Calculated properties

PBEsol run on Sr2ZnN2 (I4/mmm) finished: volume per atom = 18.6 Å³ per atom [measured: volume 19.24 Å³/atom (diffraction)]
PBE run on 4H-Ag (P63/mmc), -3% biaxial strain in the (0001) plane finished: volume per atom = 17.2 Å³ per atom [measured: unstrained Ag (P63/mmc): volume 18.04 Å³/atom (diffraction)]
PBEsol run on ZnSiN2 (R-3m), -2% biaxial strain in the (11-20) plane finished: volume per atom = 8.3 Å³ per atom
PET-OMAD-S (machine-learned potential) run on wulfenite (lead molybdate) finished: volume per atom = 14.7 Å³ per atom [measured: volume 14.88 Å³/atom (diffraction)]
PET-OMAD-S (machine-learned potential) run on Nb2AlC MAX phase, at 2 GPa finished: volume per atom = 14.2 Å³ per atom
GFN1-xTB (tight binding) run on zincblende boron nitride, +1.5% uniaxial deformation along [110] finished: volume per atom = 6.0 Å³ per atom [measured: unstrained BN (F-43m): volume 5.91 Å³/atom (diffraction)]
PBE run on epsilon-tantalum nitride (P-62m) finished: volume per atom = 11.5 Å³ per atom [measured: volume 11.34 Å³/atom (diffraction)]
r2SCAN run on ordered Zr0.5Ti0.5Ge (R-3m) finished: volume per atom = 18.9 Å³ per atom
SCAN run on IrO2 (P42/mnm) finished: volume per atom = 10.6 Å³ per atom [measured: volume 10.68 Å³/atom (diffraction)]
PBE run on SiTaC2 (R-3m) finished: volume per atom = 9.9 Å³ per atom
PBE run on iridium, at 5 GPa finished: volume per atom = 14.3 Å³ per atom [measured: Ir (Fm-3m) at ambient pressure: volume 14.15 Å³/atom (diffraction)]
GFN1-xTB (tight binding) run on B3N2As (I-4m2) finished: volume per atom = 8.2 Å³ per atom
PBE run on NiAs-type SnCu finished: volume per atom = 19.9 Å³ per atom [measured: volume 19.33 Å³/atom (diffraction)]
r2SCAN run on indium monotelluride-II finished: volume per atom = 30.3 Å³ per atom [measured: volume 29.22 Å³/atom (diffraction)]
PBE run on BaCu2Se2 (I4/mmm), under biaxial strain of -1% in the (001) plane finished: volume per atom = 21.8 Å³ per atom [measured: unstrained BaCu2Se2 (I4/mmm): volume 21.52 Å³/atom (diffraction)]
r2SCAN run on rock-salt ScP (Fm-3m) finished: volume per atom = 18.8 Å³ per atom [measured: volume 18.74 Å³/atom (diffraction)]